DFT results

Calculations on Zr₄CrC₂N₃ in I4/mmm with r2SCAN yield a volume per atom of 12.0 Å³ per atom.
With PBEsol, we obtain for FeGeSi in Cmmm (biaxially strained by -3% in the (001) plane, cell otherwise fixed) a net spin moment of 0.32 μ_B/atom.
Calculations on ordered Sr₀.₅Ca₀.₅O in R-3m with rigid-ion Morse (force field) yield a volume per atom of 15.2 Å³ per atom.
Calculations on NaLiNb2O4 in P-3m1 with PET-MAD-S 1.6 (machine-learned potential) yield an elastic constant C44 of 65.34 GPa, a Poisson's ratio from the Hill-averaged bulk and shear moduli of 0.219, a polycrystalline P-wave velocity of 6.787 km s⁻¹, a transverse sound velocity vt of the polycrystalline aggregate of 4.072 km s⁻¹ and a Debye temperature from elastic constants of 617.5 K.
Calculations on zincblende indium antimonide in F-43m with PET-MAD-S 1.6+D3(BJ) (machine-learned potential) yield a Vickers hardness predicted by an empirical model of 3.202 GPa, a polycrystalline P-wave velocity of 3.592 km s⁻¹, a transverse sound velocity vt of the polycrystalline aggregate of 1.927 km s⁻¹ and a Debye temperature from elastic constants of 197.0 K. In experiments on it, the microindentation hardness is 225 kgf/mm², the longitudinal speed of sound is 3.59 km/s (293 K), the transverse speed of sound is 1.91 km/s (293 K) and the Debye temperature is 207 K.
Calculations on ZrWMo₂N₄ in P2/m with PBEsol yield a volume per atom of 10.3 Å³ per atom.
With PBEsol, we obtain for NiAuAg₆In₄ in Cm (+2% biaxial strain parallel to (010)) a volume per atom of 18.0 Å³ per atom.
Calculations on CO2 in P43212 with PBE0@PBE yield a calculated band gap of 9.85 eV.
With PBE, we obtain for Fe₉Si₄C₂ in I-42m a max. atomic spin moment ms of 0.000 Bohr magnetons.
Calculations on MnFePt₃Ni₃ in P4mm with WC yield a net spin moment of 1.19 μ_B/atom.
Calculations on Hf₂ZrTiO₈ in Cm with r2SCAN yield a unit-cell parameter a of 11.04 Å, a cell length b of 3.950 Å, a c-axis lattice parameter of 7.869 Å, a density ρ of 6.454 g/cm^3, an average nearest-neighbor distance ⟨dNN⟩ of 2.006 Å and a conventional-cell β of 110.7 degrees.
With PBE, we obtain for CaNi2P2 in I4/mmm (+3.6% uniaxial strain along [001], other dimensions held) a DOS near EF (about ±0.2 eV) of 0.474 states/eV per atom, an E(ε) − E(0) of 10.68 meV/atom and a stress along the uniaxial loading direction (positive for tension) of 5.954 GPa.
Calculations on KBiTe₂ in R-3m (+1.6% biaxial strain parallel to (0001)) with LDA (remark: doubtful) yield a harmonic average of the effective mass of holes over crystal directions of 1.256 m0.
With PBE+D3(BJ), we obtain for Cd₂Mg₆S₅Se₃ in P3m1 a harmonic average of the effective mass of holes over crystal directions of 0.450 m0.
With PBE, we obtain for NaCuAs in P6₃/mmc an incompressibility of 41 GPa.
With PBE, we obtain for indium monotelluride in I4/mcm a volume per atom of 33.8 Å³ per atom. In experiments on InTe (Fm-3m), the volume is 29.22 Å³/atom (diffraction).
Calculations on tetragonal barium titanate (-1.5% biaxial strain parallel to (100)) with PET-MAD-S 1.6 (machine-learned potential) yield an E(ε) − E(0) of 4.299 meV/atom and a mean in-plane stress σ∥ (positive = tensile) of -3.726 GPa.
Calculations on CdHgSTe in R3m with PBEsol yield a volume per atom of 29.5 Å³ per atom.
With GFN1-xTB (tight binding), we obtain for ordered W₀.₅Mo₀.₅Se₂ in P-3m1 (+0.5% biaxial strain parallel to (0001)) an E(ε) − E(0) of 0.539 meV/atom and a mean in-plane stress σ∥ (positive = tensile) of 0.883 GPa.
With r2SCAN, we obtain for Bi₃SbS₆ in R3m a harmonic average of the effective mass of holes over crystal directions of 0.349 m0.
Calculations on GaAl₆As₆Sb in R3m (-1% biaxial strain parallel to (0001)) with PBE yield a calculated band gap of 0.16 eV.
Calculations on cesium tetrachloroplatinate in P4/mmm with GW (G₀W₀@PBE) yield a calculated Eg (direct) of 4.673 eV.
Calculations on SnPSe₃ in P2₁/c with MACE-MPA-0 (machine-learned potential) yield a volume per atom of 27.8 Å³ per atom. As measured, SnPSe3 (P21/c) has a volume of 25.23 Å³/atom (diffraction).
With PBEsol, we obtain for MnPtNi₂ in Pmm2 (-2% biaxial strain parallel to (001)) a DOS near EF (about ±0.2 eV) of 1.129 states/eV per atom, a mean Fermi speed of 2.312 10⁵ m/s, a spin polarization near the Fermi level of -0.05 %, a max. atomic spin moment ms of 3.289 Bohr magnetons, an E(ε) − E(0) of 9.795 meV/atom and a mean in-plane stress σ∥ (positive = tensile) of -6.443 GPa.
With PET-OMat-S (machine-learned potential), we obtain for Mg₄OsN₄ in P-43m an incompressibility of 128 GPa.
Calculations on Cu₅NiSn₂ in Amm2 (-2% biaxial strain parallel to (010)) with LDA yield a volume per atom of 13.0 Å³ per atom.
Calculations on BiF3 in Fm-3m (started as P-43m) with LDA (remark: doubtful: it includes the strain energy of another functional's geometry) yield a relative energy vs. the Pnma polymorph of 190.6 meV/atom.
With PBEsol, we obtain for MoIrGe₂ in P2₁ (-1.6% biaxial strain parallel to (001)) a calculated band gap of 0.00 eV.
With PBEsol, we obtain for Na3Cu5O4 in Cm a calculated band gap of 0.88 eV.
With PBE, we obtain for ordered Ge₀.₅Si₂.₅N₄ in I-4 (+2% biaxial strain parallel to (110)) a calculated band gap of 3.17 eV.
With PET-OMAD-S (machine-learned potential), we obtain for In₂Ga₃AlAs₆ in P1 (-1.2% biaxial strain parallel to (001)) an E(ε) − E(0) of 3.088 meV/atom and a mean in-plane stress σ∥ (positive = tensile) of -1.686 GPa.
With PBE, we obtain for GaAlAsSb in R3m (-0.8% biaxial strain parallel to (0001)) (remark: without LO-TO splitting) a maximum zone-center phonon frequency (no LO-TO splitting) of 317 cm-1.